How well do first-principles methods describe ureyite (NaCrSi2O6)?

Curie-Weiss temperature
- calculated, r2SCAN+U: 13 K
- lab: -0.25 K (from the magnetic susceptibility, on a polycrystal)

Highest zone-center phonon (calculated without LO-TO splitting)
- calculated, r2SCAN+U: 1059 cm⁻¹
- lab: 1055 cm⁻¹ (powder, 295 K, Raman scattering)